Crystal, Symmetry, Case, Theory, Result, measured
Eu2ScO3Cl, P4/nmm, -, GGA-PBE, formation energy from the elements -3.0 eV/atom, -
triclinic C₅H₈O₄Se₃, "P1, #1", -, r²SCAN+D4, mean atomic volume 13 Å³/atom, -
tetragonal Pt₂NaSb₂, "P4/nmm, #129", -, r²SCAN, density ρ 9.56 g/cm³; ΔE vs. competing phases 44 meV per atom; atomization energy per atom 3.97 eV/atom; total DOS at the Fermi energy 0.40 per eV per atom, -
orthorhombic WGaCl₈, "Cmcm, #63", -, r²SCAN+U+rVV10, formation energy from the elements -1.1 eV/atom, -
NiMn2Se3, P63/mcm, -, r²SCAN, net spin moment 0.0 μB per atom, -
half-Heusler LiMgBi, F-43m, -, r²SCAN, net spin moment 0.0 μB per atom, -
tetragonal MoZr₄SiB₂, "I4/mcm, #140", -, r²SCAN, net spin moment 0.0 μB per atom, -
triclinic CrCuCl₄, "P1, #1", -, r²SCAN, formation energy from the elements -1.0 eV/atom, -
trigonal Li₅CN₃, "P3m1, #156", -, r²SCAN, density ρ 1.70 g/cm³; ΔE vs. competing phases 42 meV per atom; atomization energy per atom 3.90 eV/atom, -
β-antimony trioxide, -, -, r²SCAN+rVV10, mean atomic volume 16 Å³/atom, volume 16.56 Å³/atom (diffraction)
tetragonal ScThSb, "P4/nmm, #129", -, r²SCAN+rVV10, shear modulus 43 GPa; Young's modulus (Y) 110 GPa, -
rhombohedral V₂Mg₃O₅, "R3m, #160", -, r²SCAN+U, formation energy from the elements -2.7 eV/atom, -
hexagonal Fe₃Hf₂Ge, "P6₃/mmc, #194", -, r²SCAN, density ρ 11.32 g/cm³; ΔE vs. competing phases 11 meV per atom; atomization energy per atom 5.50 eV/atom; total DOS at the Fermi energy 0.36 per eV per atom, -
cubic Ni₂LuH₆, "Fm3̄m, #225", -, r²SCAN, net spin moment 0.0 μB per atom, -
monoclinic Rh₂B₃, "C2/m, #12", no spin, r²SCAN, density ρ 8.12 g/cm³; atomization energy per atom 6.08 eV/atom; total DOS at the Fermi energy 0.348 per eV per atom, -
hexagonal Bi₃Hf₂Lu₃, "P6₃/mcm, #193", -, r²SCAN, mean atomic volume 25 Å³/atom, -
rhombohedral Th₃Bi₂O₇Se₂, "R3̄m, #166", -, r²SCAN+rVV10, net spin moment 0.0 μB per atom, -
rhombohedral ordered Rb₀.₅Li₀.₅YTe₂, "R3̄m, #166", -, r²SCAN, formation energy from the elements -1.6 eV/atom, -
Li2ZrBr4Cl2, C2/c, -, r²SCAN, density ρ 3.37 g/cm³; ΔE vs. competing phases 7 meV per atom; atomization energy per atom 3.68 eV/atom, -
rhombohedral PtFe₃, "R3̄m, #166", transition: Curie, "r²SCAN linear response, Monte Carlo", TC from linear-response Jij 1545 K, "PtFe3 (L1_2, Pm-3m): Curie temperature 353 K (single crystal, degree of order S = 0.57)"
α-MnTe, P63/mmc, -, HSE06+D3, net spin moment 0.0 μB per atom, -
orthorhombic GaIrEu, "Pnma, #62", -, r²SCAN, mean atomic volume 20 Å³/atom, -
ThZr2O6, C2/c, -, r²SCAN, density ρ 7.42 g/cm³; ΔE vs. competing phases 61 meV per atom; atomization energy per atom 7.65 eV/atom, -
monoclinic Ba(OH)₂·H₂O, "Pm, #6", -, "r²SCAN+rVV10, harmonic", "r2SCAN wavenumber of the lowest Γ-point optical phonon (negative when imaginary) 98 cm-1; r2SCAN wavenumber of the highest optical mode at Γ excluding the non-analytical term 3804 cm-1; minimum r2SCAN phonon frequency at cell-doubling zone-boundary points (negative if imaginary) 34 cm-1; frequency of the leading phonon instability in r²SCAN (negative, 0 if no mode is unstable) 0 cm-1; maximum phonon frequency (r2SCAN) 3807 cm-1; avg. phonon freq. (DFT, r2SCAN) 953 cm-1", -
tetragonal Li₄NF, "I4₁/a, #88", -, r²SCAN, r2SCAN-calculated ε_inf 3.49, -
KBeVO4, I-4, -, r²SCAN, density ρ 2.59 g/cm³; ΔE vs. competing phases -8 meV per atom; atomization energy per atom 5.63 eV/atom, -
tetragonal SnGaLiSe₄, "I4̄, #82", -, HSE, computed band gap Eg 2.6 eV, -
Cs2NaTiF6, Fm-3m, -, r²SCAN, density ρ 4.45 g/cm³; ΔE vs. competing phases -46 meV per atom; atomization energy per atom 4.59 eV/atom, -
ZrPtGa, P-62c, -, r²SCAN, formation energy from the elements -1.1 eV/atom, -
K3CuTe2, R32, -, r²SCAN, net spin moment 0.0 μB per atom, -
triclinic Mg₂SO₇Te, "P1, #1", -, r²SCAN, computed band gap Eg 5.0 eV, -
RaCdSbP, P4/nmm, -, GGA-PBE, computed band gap Eg 0.0 eV, -